DFT results

Crystal & Symmetry & System & Functional & Remark & Result & lab value \\
\hline
SrMg2 Laves phase & - & - & DFT-r2SCAN & - & formation energy -0.11 eV/atom & formation enthalpy = -21.4 kJ/mol \\
Ba2Mn2O5 (barium manganese oxide) & #46 & - & PBE+U & - & volume 15.5 Å^3/atom & - \\
ordered Ge0.5Si0.5O2 & #14 & uniaxial [001] strain of +2.25%, laterally clamped & DFT-r2SCAN & - & calculated electronic band gap 3.60 eV & - \\
Cd3SSe2 & #8 & uniaxial [001] strain of -1.5%, laterally clamped & vdW-DF-C09 & - & hole eff. mass (directional harmonic avg.) 0.266 m0 & - \\
C15 LaNi2 & - & -4.5% (001) biaxial strain, out-of-plane dimension fixed & PET-OMAD-S (machine-learned potential) & - & frequency of the lowest Γ-point optical mode (negative values denote imaginary frequencies) 114.1 1/cm & - \\
ordered Ga0.125Al0.875N & #156 & - & LAK & doubtful: it includes the strain energy of another functional's geometry & formation energy -1.49 eV/atom & - \\
marcasite-type RuAs2 & Pnnm & +2.4% biaxial strain in the (001) plane & PW91 & doubtful: the k-points may have missed a band edge, or a crossing of bands & calculated electronic band gap 0.48 eV & unstrained RuAs2 (Pnnm): optical gap = 0.8 eV (powder, 295 K, approximate, diffuse reflectance) \\
indium sulphide (In2S3) & - & two-dimensional (2D) nanosheet, with the lattice vectors of Sb2S3 & DFT (LDA) & - & EA 4.56 eV & - \\
ordered BeTe0.25Se0.75 & #215 & - & DFT-PBEsol & - & volume 18.1 Å^3/atom & - \\
ZnGeN2 & P-6m2 & - & LDA (VWN) & doubtful & density of electronic states g(E) within roughly 0.2 eV on either side of the Fermi level 0.338 states/eV per atom & - \\
Pb2ZnSSe2 & #119 & - & DFT-PBE & - & hole eff. mass (directional harmonic avg.) 0.592 m0 & - \\
tungsten triselenide (WSe3) & #191 & - & PET-MAD-S 1.6 (machine-learned potential) & - & polycrystalline shear modulus in the Voigt-Reuss-Hill approximation 25.22 GPa; E_Hill 67.61 GPa; C11 138.0 GPa; C12 41.56 GPa; C13 24.31 GPa; C33 180.6 GPa & - \\
hexagonal WSi2 & P6222 & - & DFT-PBEsol & - & volume 13.3 Å^3/atom & WSi2 (I4/mmm): volume = 13.48 Å³/atom (diffraction) \\
ordered In0.5Ga0.5N & #160 & - & GFN1-xTB (tight binding) & - & volume 14.9 Å^3/atom & - \\
MnP-type NiSi & Pnma & at 3 GPa & SevenNet-l3i5 (machine-learned potential) & - & volume 12.0 Å^3/atom & NiSi (Pnma) at ambient pressure: volume = 12.15 Å³/atom (diffraction) \\
platinum ditelluride (PtTe2) & - & two-dimensional (2D) nanosheet & MACE-MPA-0 (machine-learned potential) & - & frequency of the lowest Γ-point optical mode (negative values denote imaginary frequencies) 118.7 1/cm & - \\
B2 FeCo & - & - & DFT-PBE & - & density of electronic states g(E) within roughly 0.2 eV on either side of the Fermi level 0.721 states/eV per atom; average vF 3.846 10⁵ m/s; degree of spin polarisation around EF -57.53 %; highest spin moment of any atom 2.780 μB & ordered moment = 2.8 μB (for Fe, ordered alloy, approximate, neutron diffraction and magnetization) \\
Na5PF2 & #123 & P = 3 GPa & PBE+D4 & doubtful & density of electronic states g(E) within roughly 0.2 eV on either side of the Fermi level 0.080 states/eV per atom & - \\
RbAu & Pm-3m & - & DFT-r2SCAN & - & mass density 6.808 g/cm3; average nearest-neighbour interatomic distance 3.550 angstrom; cell length a 4.099 angstrom; mean distance d_avg of the 8 nearest atoms from the Rb site 3.550 angstrom & density = 6.78 g/cm³ (CsCl type), a = 4.105 Å (CsCl type) \\
Cs4BiTaBr12 (cesium bismuth tantalum bromide) & #164 & - & PW91 & - & calculated electronic band gap 0.93 eV & - \\
MoReC2S2 & #10 & - & LDA (VWN) & - & density of electronic states g(E) within roughly 0.2 eV on either side of the Fermi level 0.372 states/eV per atom & - \\
β-gallia & #12 & +1% (100) biaxial strain & PET-OMAD-S (machine-learned potential) & - & volume 10.7 Å^3/atom & unstrained Ga2O3 (C2/m): volume = 10.44 Å³/atom (273 K, diffraction) \\
Sn3Se4S2 & - & two-dimensional (2D) nanosheet & DFT-r2SCAN & - & EA 5.16 eV & - \\
ordered Si0.5Ge0.25Sn0.25 & #115 & +2.4% (001) biaxial strain & DFT-PBE & without LO-TO splitting & highest-frequency Γ mode without LO–TO splitting 353 1/cm & - \\
cubic strontium titanium oxide & #221 & -3% (111) biaxial strain & RPBE & - & calculated electronic band gap 1.90 eV & unstrained SrTiO3 (cubic perovskite, Pm-3m): band gap = 3.2 eV \\
zinc-blende aluminum arsenide & - & P = 6 GPa & DFT-PBE & - & calculated electronic band gap 1.37 eV & AlAs (F-43m) at ambient pressure: band gap = 2.16 eV \\
SnSi5 & P31m & - & PET-OMat-S (machine-learned potential) & - & polycrystalline shear modulus in the Voigt-Reuss-Hill approximation 48.15 GPa; E_Hill 118.9 GPa; C11 141.9 GPa; C12 46.25 GPa; C13 31.95 GPa; C33 168.1 GPa & - \\
SnGe6Pb & #6 & - & LAK & doubtful & density of electronic states g(E) within roughly 0.2 eV on either side of the Fermi level 0.059 states/eV per atom & - \\
SiSSe & - & two-dimensional (2D) nanosheet, with the lattice vectors of GeSSe & PET-MAD-S 1.6 (machine-learned potential) & without LO-TO splitting & highest-frequency Γ mode without LO–TO splitting 506 1/cm & - \\
2H-aluminum nitride & - & P = 5 GPa & MEAM (force field) & - & volume 10.2 Å^3/atom & AlN (P63mc) at ambient pressure: volume = 10.43 Å³/atom (diffraction) \\
ordered Sn0.25Si0.75O2 & #160 & - & rSCAN & - & calculated Eg (direct) 3.980 eV & - \\
bct tin & #139 & - & DFT (LDA) & - & density of electronic states g(E) within roughly 0.2 eV on either side of the Fermi level 0.537 states/eV per atom; average vF 15.37 10⁵ m/s; polycrystalline shear modulus in the Voigt-Reuss-Hill approximation 13.61 GPa; E_Hill 37.93 GPa; C11 66.53 GPa; C12 51.32 GPa & Sn (I41/amd): shear modulus = 20 GPa; Sn (tetragonal, I41/amd): Young's modulus = 49.9 GPa \\